First-principles data

* CsPtAg [P4/mmm, #123]: DFT-r2SCAN max. atomic moment 0.20 Bohr magnetons, volume magnetization μ_0M 0.03 T, absolute value of the spin polarization at E_F 66 %, min(E_non-FM) − E_FM 1.2 meV per magnetic atom
* PaRh2Ga [Fm-3m, #225]: DFT-r2SCAN average volume per atom 18 A^3/atom
* La2CuPtO6 [P2_1/m, #11]: DFT-r2SCAN max. atomic moment 0.53 Bohr magnetons, volume magnetization μ_0M 0.00 T, min(E_non-FM) − E_FM -104 meV per magnetic atom
* CsGaCl4 [I4_1/a, #88]: DFT-PBE average volume per atom 37 A^3/atom [experimental value: CsGaCl4 (Pnma): volume = 31.91 Å³/atom (diffraction)]
* RbCrF4 [C2/c, #15]: r²SCAN+U max. atomic moment 2.37 Bohr magnetons, volume magnetization μ_0M 0.00 T, min(E_non-FM) − E_FM -7 meV per magnetic atom
* Hf5Sn2Te3Se9 [Pm, #6]: DFT-r2SCAN calculated direct band gap 0.80 eV
* NaH2BS3O12 [P1]: G0W0 with the Bethe-Salpeter equation (from r²SCAN) (remark: estimated for the indirect exciton, with the direct one at 8.69 eV) calculated E_g^opt (G0W0+BSE) 8.54 eV
* Ba2I3Br [C2/m]: DFT-HSE06 calculated energy gap 5.0 eV